tetragonal Nb1 O4 Zr1 [P-4m2], -1% biaxial strain in the (110) plane | MACE-MPA-0 (machine-learned potential) | V/N: 11.1 Å^3/atom
MoSSe, sheet, +1% biaxial strain in its plane | Stillinger-Weber (force field) | energy relative to the unstrained structure: 2.319 meV atom⁻¹ | average in-plane stress (tensile positive): 1.212 N/m
3C-gallium phosphide, +4.5% shear strain between [110] and [001] | r²SCAN (remark: without LO-TO splitting) | ω_max(Γ): 376 cm^-1; vs lab value: unstrained GaP (zinc blende, F-43m): highest zone-centre phonon 367 cm⁻¹ (Raman spectroscopy)
monoclinic Nb3 P4 Ta1 [C2], +2.25% uniaxial strain along [100], other dimensions held | r²SCAN | theoretical energy gap: 0.00 eV
orthorhombic O6 Pb2 Sn1 Ti1 [Pmm2] | r²SCAN (remark: doubtful: it includes the strain energy of another functional's geometry) | formation enthalpy: -2.08 eV per atom
trigonal Al2 Ga1 N3 [P3m1], +0.75% biaxial strain in the (10-10) plane | GGA-PBEsol | average electron effective mass: 0.24 m₀
tetragonal In1 N4 Sc3 [P4/mmm] | PBE0 | theoretical smallest direct gap: 2.075 eV
orthorhombic Hf1 S8 Zr3 [Amm2] | SevenNet-0 (machine-learned potential) | lowest zone-center optical phonon frequency (negative if imaginary): 65.66 cm^-1
Au2 S1 Te2, 2D form | PBE+rVV10L (remark: doubtful: it includes the strain energy of another functional's geometry) | formation enthalpy: 0.18 eV per atom
hexagonal I1 P1 Ta1 [P-6m2], P-6m2 order with 35% unlike pairs | r2SCAN+D3(BJ) | V/N: 23.2 Å^3/atom
trigonal B1 Ga1 N3 Sc1 [P-3m1] | GGA-PBEsol | harmonic average of the effective mass of holes over crystal directions: 1.020 m₀
orthorhombic lanthanum diantimonide [Cmcm], +0.5% biaxial strain in the (001) plane | GGA-PBEsol | lattice parameter a: 4.494 Å | b: 17.30 Å | cell length c: 4.403 Å | theoretical density: 7.422 g/cm^3 | ⟨d_NN⟩: 3.159 Å | shortest La–X distance (X in the first shell): 3.226 Å
anatase TiO2 [I41/amd] | PET-OMat-S (machine-learned potential) | lowest zone-center optical phonon frequency (negative if imaginary): 100.6 cm^-1
tetragonal lead(II) oxide | LDA (VWN) | theoretical energy gap: 1.17 eV; vs lab value: band gap 1.94 eV (300 K, optical absorption)
cubic germanium nitride [I-43d] | GGA-PBE | V/N: 11.6 Å^3/atom
monoclinic Nb1 S8 W3 [Pm] | r2SCAN+D3(BJ) | theoretical density: 6.729 g/cm^3 | ⟨d_NN⟩: 2.417 Å | lattice parameter a: 5.760 Å | b: 3.250 Å | cell length c: 11.94 Å | conventional unit cell angle β: 95.79 deg
trigonal Hf1 Pt2 Se6 [P-3m1], -0.5% uniaxial strain along [1-100] | PBE+D3(BJ) | N(E) within ~0.2 eV of E_F: 0.129 states/eV per atom | energy relative to the unstrained structure: 0.199 meV atom⁻¹ | uniaxial stress (+ tensile, − compressive): -0.596 GPa
tetragonal Al1 N2 Sc1 [P4/mmm] | MACE-MPA-0 (machine-learned potential) | bulk modulus: 225 GPa
cubic Ag7 Li1 [Fm-3m], +3% shear strain between [001] and [110] | MACE-MPA-0 (machine-learned potential) | energy relative to the unstrained structure: 1.999 meV atom⁻¹ | stress in shear: 1.204 GPa
rhombohedral zinc metasilicate [R32], +1% biaxial strain in the (0001) plane | GGA-PBE | out-of-plane strain ε_⊥ for the (0001) orientation: -0.478 %
tetragonal N3 Ti2 Zr1 [I4/mmm], -1.5% uniaxial strain along [100] | GGA-PBE | theoretical energy gap: 0.00 eV
trigonal Mo3 Se1 Te7 W1 [P3m1] | r2SCAN+rVV10 | V/N: 25.0 Å^3/atom
boron nitride, 2D form, -0.75% biaxial strain in its plane | GGA-PBE | electron affinity (EA): 1.15 eV
trigonal Pt1 Rb2 Si2 [P-3m1] | r²SCAN (remark: doubtful: the gap is so narrow that the bands may be inverted) | harmonic average of the effective mass of holes over crystal directions: 0.335 m₀